Simulation summary

## Ca4N2Se in Cmcm, Br substituting for Se, 1 in 4
r²SCAN results
lattice constant a: 3.729 Å
lattice constant b: 12.25 Å
lattice constant c: 12.28 Å
mean distance from the doped site to its 8 nearest neighbours: 3.165 Å
change in volume per atom: 0.933 %

## tantalum tetratelluride (TaTe$_{4}$) in P4/mcc
r²SCAN results
lattice constant a: 6.618 Å
lattice constant c: 6.918 Å
density: 7.578 g/cm³
mean distance to the nearest neighbour: 2.892 Å
mean distance from Ta to its 8 nearest neighbours: 2.892 Å
measured: a = 6.51, c = 6.81 Å (powder X-ray diffraction)

## LaZnIn in P63mc, Ge substituting for In, 1 in 8
r²SCAN results
lattice constant a: 4.734 Å
lattice constant c: 7.864 Å
mean distance from the doped site to its 3 nearest neighbours: 2.755 Å
change in volume per atom: -1.412 %

## ZrVI$_{6}$ in P$\bar{3}$1m, Te$_\text{I}$, 1 in 18
r2SCAN+D3(BJ) results
remark: not the ground state
lattice constant a: 7.204 Å
lattice constant c: 6.737 Å
mean distance from the doped site to its 2 nearest neighbours: 2.726 Å
change in volume per atom: -0.786 %

## Be$_{2}$Sn$_{2}$P$_{3}$Bi in P1
HSE06 results
lattice constant a: 5.600 Å
lattice constant b: 5.601 Å
lattice constant c: 6.833 Å
density: 5.267 g/cm³
mean distance to the nearest neighbour: 2.315 Å
mean distance from Bi to its 2 nearest neighbours: 2.492 Å

## Hf9SeS17 in R3m
HSE06+D3 results
lattice constant a: 10.87 Å
lattice constant c: 18.18 Å

## Sc2Ag3 in I4/mmm, Cu substituting for Ag (next to 9 Ag and 5 Sc), 1 in 15
r²SCAN results
lattice constant a: 3.487 Å
lattice constant c: 15.57 Å
mean distance from the doped site to its 14 nearest neighbours: 3.048 Å
change in volume per atom: -1.129 %

## NbMoS$_{3}$Se, As$_\text{Se}$ in a sheet, 1 in 6
r²SCAN results
lattice constant a: 3.293 Å
lattice constant b: 5.744 Å
height between the outermost atoms: 3.454 Å
mean distance from the doped site to its 3 nearest neighbours: 2.637 Å
change in area per atom: -0.616 %

## Y$_{2}$CuTe in P2$_{1}$/m, Cd$_\text{Cu}$, 1 in 8
r²SCAN results
lattice constant a: 4.121 Å
lattice constant b: 4.372 Å
lattice constant c: 11.72 Å
mean distance from the doped site to its 9 nearest neighbours: 3.077 Å
change in volume per atom: 1.647 %

## Bi$_{2}$OSF$_{2}$ in Pmc2$_{1}$
GGA-PBEsol results
lattice constant a: 3.757 Å
lattice constant b: 7.688 Å
lattice constant c: 7.072 Å
density: 8.195 g/cm³
mean distance to the nearest neighbour: 2.379 Å
shortest distance between two atoms: 2.213 Å

## BaFeO$_{6}$I in P312
r²SCAN results
remark: not the ground state
lattice constant a: 5.238 Å
lattice constant c: 5.751 Å

## Sc2C in P-3m1, Au substituting for Sc, 1 in 18
r²SCAN results
lattice constant a: 3.310 Å
lattice constant c: 5.572 Å
mean distance from the doped site to its 3 nearest neighbours: 2.466 Å
change in volume per atom: -2.337 %

## In$_{7}$NP$_{6}$ in Cm
r²SCAN results
lattice constant a: 7.045 Å
lattice constant b: 28.74 Å
lattice constant c: 4.081 Å

## CeOs$_{2}$Si$_{2}$ in I4/mmm
r²SCAN results
lattice constant a: 4.196 Å
lattice constant c: 9.690 Å
density: 11.22 g/cm³
mean distance to the nearest neighbour: 2.557 Å
shortest distance between two atoms: 2.395 Å
measured: a = 4.162, c = 9.848 Å (structure refinement)

## AuAg$_{2}$ in Immm
r²SCAN results
lattice constant a: 2.878 Å
lattice constant b: 4.168 Å
lattice constant c: 8.666 Å

## NbW$_{2}$MoS$_{8}$ in Pmm2, Bi$_\text{W}$ (site 2 of 2), 1 in 4
rev-vdW-DF2 results
lattice constant a: 3.318 Å
lattice constant b: 12.01 Å
lattice constant c: 5.751 Å
mean distance from the doped site to its 6 nearest neighbours: 2.653 Å
change in volume per atom: 5.327 %

## Sc$_{4}$FeBi in C2/c
r²SCAN results
lattice constant a: 8.404 Å
lattice constant b: 12.50 Å
lattice constant c: 5.651 Å
density: 5.379 g/cm³
mean distance to the nearest neighbour: 2.675 Å
β of the conventional cell: 112.3 °

## Mg$_{2}$InSbO$_{6}$ in R3
HSE06 results
lattice constant a: 5.239 Å
lattice constant c: 14.09 Å

## Ga$_{3}$PSb$_{2}$ in R3, In$_\text{Ga}$ (site 3 of 4), 1 in 24
r²SCAN results
lattice constant a: 7.225 Å
lattice constant c: 20.69 Å
mean distance from the doped site to its 4 nearest neighbours: 2.692 Å
change in volume per atom: 1.023 %

## MgInF$_{5}$ in C2/c, Tl$_\text{In}$, 1 in 4
HSE06 results
lattice constant a: 8.734 Å
lattice constant b: 6.412 Å
lattice constant c: 7.372 Å
mean distance from the doped site to its 7 nearest neighbours: 2.244 Å
change in volume per atom: 1.427 %

## stannite copper zinc germanium selenide, Ta$_\text{Cu}$, 1 in 8
r²SCAN results
lattice constant a: 5.643 Å
lattice constant c: 11.39 Å
mean distance from the doped site to its 4 nearest neighbours: 2.446 Å
change in volume per atom: 4.137 %

## MgVO$_{3}$ in Cmcm, Al$_\text{V}$, 1 in 8
r²SCAN results
lattice constant a: 5.241 Å
lattice constant b: 10.10 Å
lattice constant c: 5.188 Å
mean distance from the doped site to its nearest neighbour: 1.671 Å
change in volume per atom: -0.967 %

## BaPd$_{2}$Ga in Pmmn
r²SCAN results
lattice constant a: 4.366 Å
lattice constant b: 6.994 Å
lattice constant c: 6.187 Å
density: 7.380 g/cm³
mean distance to the nearest neighbour: 2.753 Å
shortest distance between two atoms: 2.574 Å

## Zn$_{2}$VO$_{4}$ in C2/m
GGA-PBEsol results
lattice constant a: 10.77 Å
lattice constant b: 3.028 Å
lattice constant c: 5.080 Å
density: 5.221 g/cm³
mean distance to the nearest neighbour: 1.886 Å
β of the conventional cell: 109.4 °
measured: Zn2VO4 (Fd-3m): density 5200 kg/m³

## SrNbNO$_{2}$ in P4mm
r²SCAN results
lattice constant a: 3.934 Å
lattice constant c: 4.538 Å

## RbBeI$_{3}$ in C2/m
r²SCAN results
lattice constant a: 12.71 Å
lattice constant b: 10.26 Å
lattice constant c: 6.128 Å

## beta-WB in Cmcm, Zr substituting for W, 1 in 14
r²SCAN results
lattice constant a: 3.186 Å
lattice constant b: 8.508 Å
lattice constant c: 3.099 Å
mean distance from the doped site to its 7 nearest neighbours: 2.413 Å
change in volume per atom: 1.535 %

## Nb$_{5}$V$_{2}$CN$_{6}$ in P3m1
r²SCAN results
lattice constant a: 2.916 Å
lattice constant c: 19.63 Å

## NbCo$_{6}$Al$_{5}$ in Cmmm
GGA-PBEsol results
lattice constant a: 4.068 Å
lattice constant b: 12.19 Å
lattice constant c: 5.714 Å
density: 6.816 g/cm³
mean distance to the nearest neighbour: 2.468 Å
shortest distance between two atoms: 2.463 Å

## Co$_{2}$NiAl$_{3}$ in P4/mmm
r²SCAN results
lattice constant a: 2.829 Å
lattice constant c: 8.565 Å

## Ta$_{4}$FeP in P4/mcc
r²SCAN results
lattice constant a: 6.073 Å
lattice constant c: 5.072 Å
measured: a = 6.101, c = 5.006 Å (Nb4CoSi type, X-ray diffraction)

## La$_{2}$OSeF$_{2}$ in R$\bar{3}$m, Bi$_\text{Se}$, 16.7% Bi
r²SCAN results
lattice constant a: 4.156 Å
lattice constant c: 45.48 Å
mean distance from the doped site to its 13 nearest neighbours: 3.432 Å
change in volume per atom: 2.196 %